First-principles data

At the rev-vdW-DF2 level, Br2 Cr2 I1 P1 [Pmm2] (ferromagnetically ordered) shows an average volume per atom of 24 Å3/atom.

At the GGA-PBE level, λ-Ta₂O₅ (under 10 GPa pressure) shows an average volume per atom of 12 Å3/atom. Experimentally, Ta2O5 (Pmmm) at ambient pressure has a volume of 12.73 Å³/atom (diffraction).

According to rev-vdW-DF2, ordered WS₁.₅Te₀.₅ [Pmn2₁] has an average volume per atom of 20 Å3/atom.

According to Tersoff (force field), ordered Si₀.₅Ge₀.₅ [Imm2] ((001) in-plane biaxial strain of -1%) has an average volume per atom of 22 Å3/atom.

According to MACE-MPA-0 (machine-learned potential), C1 In2 O1 Ti4 [P3̄m1] has an average volume per atom of 15 Å3/atom.

According to PET-OMat-S (machine-learned potential), LaBi [Fm-3m] has an average volume per atom of 37 Å3/atom.

At the GGA-PBE level, PbAs2Sb2O9 [I4/mmm] shows an average volume per atom of 15 Å3/atom.

According to PET-MAD-S 1.6 (machine-learned potential), fcc Hf has an average volume per atom of 22 Å3/atom. In the lab, Hf (P63/mmc) shows a volume of 22.35 Å³/atom (diffraction).

At the GGA-PBEsol level, rock-salt PbTe shows an average volume per atom of 33 Å3/atom. In experiments on PbTe (Fm-3m), the volume is 33.61 Å³/atom (298 K, diffraction).

At the r²SCAN level, ordered Hf₀.₅Zr₀.₅NbO₄ [Amm2] shows an average volume per atom of 11 Å3/atom.

At the GFN1-xTB (tight binding) level, Al3PAs2 [Imm2] (at 1.5 GPa) shows an average volume per atom of 21 Å3/atom.

At the PET-OMat-S (machine-learned potential) level, ordered Mg₀.₅Cd₀.₅Te [P4̄m2] (-1.6% axial strain in the [001] direction) shows an average volume per atom of 35 Å3/atom.

According to vdW-DF-C09, Fe1 Ni2 O3 [P3̄m1] (remark: not the ground state) has an average volume per atom of 9 Å3/atom.

According to LDA, wurtzite CdSe [P6₃mc] has an average volume per atom of 28 Å3/atom. When it is measured, the volume is 28.05 Å³/atom (diffraction).

According to GFN1-xTB (tight binding), ordered W₀.₇₅Mo₀.₂₅S₀.₇₅Se₁.₂₅ [Cm] ((100) in-plane biaxial strain of -1.6%) has an average volume per atom of 18 Å3/atom.

According to SevenNet-0 (machine-learned potential), ordered PbHf₀.₅Zr₀.₅O₃ [R3m] (under 1.5 GPa pressure) has an average volume per atom of 15 Å3/atom.